Simulation summary

In experiments on ZnS (cubic, F-43m), the band gap is 3.68 eV (298 K). When hexagonal ZnS [No. 186] is calculated with DFT (PBE), the theoretical Eg (direct) is 2.212 eV.
Experiment gives CuBr (F-43m) a band gap of 3.08 eV. We ran HSE06 hybrid DFT on CuBr-IV and found that its theoretical Eg (direct) is 1.653 eV.
We ran HSE06@PBE on a two-dimensional (2D) nanosheet of AgInI2 (-1.6% uniaxial strain along a shortest lattice vector) and found that its theoretical Eg (direct) is 2.834 eV.
We ran HSE06@PBE on monoclinic LiAgP2S6 [No. 5] and found that its theoretical Eg (direct) is 2.678 eV.
In experiments on unstrained MgO (rock-salt, Fm-3m), the band gap is 7.8 eV (approximate). When rhombohedral MgO [No. 166] (+1% biaxial strain in the (0001) plane) is calculated with DFT (PBE), the theoretical Eg (direct) is 3.825 eV.
We ran r2SCAN+rVV10 on perovskite YGaO3 [Pnma] and found that its theoretical Eg (direct) is 4.804 eV.
We ran GFN1-xTB (tight binding) on trigonal W2MoS6 [No. 156] (-1.5% biaxial strain in the (0001) plane) (remark: doubtful: it relaxed to a cell whose proportions differ from the given one's by over 8%) and found that its theoretical Eg (direct) is 1.391 eV.
When orthorhombic GaBN2 [No. 25] (at 4.5 GPa) is calculated with GW (G₀W₀@PBE), the theoretical Eg (direct) is 3.729 eV.
When MgGeSSe [R3m] is calculated with PW91, the theoretical Eg (direct) is 1.167 eV.
We ran HSE06@PBE on cubic Na3CaLuSe4 [No. 215] and found that its theoretical Eg (direct) is 3.562 eV.
When ScInAl2N4 [I-4] (-2.4% uniaxial strain along [001]) is calculated with r2SCAN meta-GGA, the theoretical Eg (direct) is 3.280 eV.
In experiments on HfO2 (phase not stated) at ambient pressure, the smallest direct gap is 5.9 eV. We ran HSE06@PBE on t-HfO2 (at 12 GPa) and found that its theoretical Eg (direct) is 6.615 eV.
When Sc2GaAlO6 [P-6m2] is calculated with DFT-LDA, the theoretical Eg (direct) is 3.297 eV.
We ran DFT (PBEsol) on orthorhombic ordered Ge0.5Si0.5O2 [No. 20] (-1% uniaxial strain along [001]) and found that its theoretical Eg (direct) is 4.111 eV.
Measurements on WMoS2Se2 (alloy, P63/mmc) find an optical gap of 1.74 eV (nanostructure, UV-Vis absorbance). When hexagonal WMoS2Se2 [No. 187] (+1% uniaxial strain along [1-100]) is calculated with GFN1-xTB (tight binding) (remark: doubtful: it relaxed to a cell whose proportions differ from the given one's by over 8%), the theoretical Eg (direct) is 0.481 eV.
In experiments on PbSe (rocksalt, Fm-3m), the smallest direct gap is 0.29 eV (300 K). We ran r2SCAN meta-GGA on hexagonal PbSe [No. 194] and found that its theoretical Eg (direct) is 1.479 eV.